Mn1 O3 Si1 (Pmma) was studied in rVV10 (remark: not the ground state), where its mean atomic volume equals 12.2 Å3/atom. Measurements on Mn1 O3 Si1 (P-1) find a volume of 11.50 Å³/atom (diffraction).
Ge1 Sb1 Se3 (R-3) was studied in r2SCAN+D3(BJ), where its mean atomic volume equals 26.8 Å3/atom.